Crystal	Space group	System	measured	Functional	Remark	Result
Ga4Se3S	P3m1	Sb substituting for Se (site 2 of 3), 1 in 12	-	DFT (LDA)	doubtful: it includes the strain energy of another functional's geometry	substitution energy 2.06 eV
triclinic Ge2TiSiN4O2	P1, #1	-	-	SevenNet-0 (machine-learned potential)	-	energy of formation -1.17 eV per atom
hexagonal ordered Ge1.5Si1.5N4	P-6, #174	neutral silicon-on-germanium antisite defect (Si(Ge)), 28-atom cell, chemical potentials of the pure elements	-	DFT-r2SCAN	doubtful: it includes the strain energy of another functional's geometry	defect formation energy -2.58 eV
GaAl2P3	P3m1	(11-20) surface, 9.6 Å film	-	DFT (LDA)	-	ionization potential 5.73 eV
orthorhombic YSc2N3	Pmmm, #47	titanium substitutional on yttrium (Ti(Y)), 1 of 4 replaced	-	DFT-PBEsol	-	substitution energy -0.66 eV
In2PSb	R3m	(11-20) surface, 8.8 Å film	-	PW91	-	electron affinity 3.86 eV
InS	P-6m2	sheet, 2 layers	-	PBE+D3(BJ)	-	ionization potential 6.10 eV
monoclinic ordered In0.4Al0.6As	Cm, #8	sulfur substitutional on arsenic (S(As)) (site 2 of 3), 1 of 15 replaced	-	DFT-PBEsol	doubtful	substitution energy 0.13 eV
tetragonal CoAl3	P4/mmm, #123	gold substitutional on cobalt (Au(Co)), 1 of 8 replaced	-	DFT-r2SCAN	-	lattice constant a 2.745 Å; lattice constant c 7.458 Å; mean distance from the doped site to its 12 nearest neighbours 2.650 Å; change in volume per atom 1.911 %
Sc4InN5	I4/mmm	Zn substituting for In, 1 in 5	-	DFT-PBE	-	lattice constant a 3.204 Å; lattice constant c 22.92 Å; mean distance from the doped site to its 6 nearest neighbours 2.295 Å; change in volume per atom -0.819 %
Y2GeMoS8	I-4m2	-	-	DFT-PBEsol	-	lattice constant a 8.904 Å; lattice constant c 7.337 Å; density 3.442 g/cm³; mean distance to the nearest neighbour 2.295 Å; mean distance from Y to its 8 nearest neighbours 2.807 Å
orthorhombic W3Ge2Si4	Fmm2, #42	(010) surface plane, t_film = 6.9 Å	-	DFT (LDA)	doubtful: it includes the strain energy of another functional's geometry	surface energy 2.23 J/m²
cubic barium zirconate	-	-	band gap 4.8 eV (cubic perovskite, powder, UV-visible spectroscopy)	vdW-DF-cx	-	calculated widest gap near the Fermi level 3.152 eV; calculated gap between filled and empty levels 3.152 eV
rhombohedral SnGeSeTe	R3m, #160	(11-20) surface plane, t_film = 6.3 Å	-	MACE-MPA-0 (machine-learned potential)	-	surface energy 0.34 J/m²
rhombohedral dicalcium nitride (Ca2N)	R-3m, #166	-	volume 24.02 Å³/atom (298 K, diffraction)	PET-MAD-S 1.6 (machine-learned potential)	-	volume 23.8 Å³ per atom
trigonal NbVC	P3m1, #156	(11-20) surface plane, t_film = 6.0 Å	-	WC	doubtful: it includes the strain energy of another functional's geometry	surface energy 3.53 J/m²